Q: What does GGA-PBEsol give for Fe6Pt5Ni (space group Immm) (-1% (100) biaxial strain)?
A: The total magnetic moment per atom is 1.60 μB per atom.

Task: estimate the PBEsol0 result for SiO2 (space group P6322).
Answer: calculated minimum direct energy gap 8.168 eV
Experiment gives SiO2 (P42/mnm) an optical gap of 8.75 eV (single crystal, 290 K, optical absorption threshold).

Q: What does LDA give for Sn2MgO3 (space group Pmn2_1) (remark: doubtful: it includes the strain energy of another functional's geometry)?
A: The ΔHf is -1.72 eV per atom.

Q: What does AM05 give for NbPd (space group P4/mmm)?
A: The ΔHf is -0.34 eV per atom.